## Sn2PbSe3 in P-3m1
PBEsol results
formation enthalpy: -0.47 eV/atom

## Ga3AlAs4 in P-4m2
PBE results
average volume per atom: 23.7 Å^3/atom

## MnZnAl4Te8 in C2, +1% biaxial strain in the (001) plane
MACE-MPA-0 (machine-learned potential) results
average volume per atom: 32.4 Å^3/atom

## Zn2GeSiN4 in P21, +2.25% shear strain between [001] and [010]
MACE-MPA-0 (machine-learned potential) results
strain energy: 1.619 meV atom⁻¹
shearing stress (τ): 2.053 GPa

## SiGe in P1, at 2.5 GPa
GFN1-xTB (tight binding) results
remark: without LO-TO splitting
highest phonon wavenumber at q = 0 (without LO–TO splitting): 397 1/cm
lab value: Si0.5Ge0.5 (diamond-type random alloy, Fd-3m): highest zone-centre phonon 490 cm⁻¹ (film, 300 K, Raman scattering)

## Sn3Ge3N8 in Pm
PBEsol results
average volume per atom: 14.1 Å^3/atom

## Zn6Se5Te in R3
PET-OMAD-S (machine-learned potential) results
compression modulus: 59 GPa

## Al2RhRu in P4/mmm
PET-OMat-S (machine-learned potential) results
average volume per atom: 13.5 Å^3/atom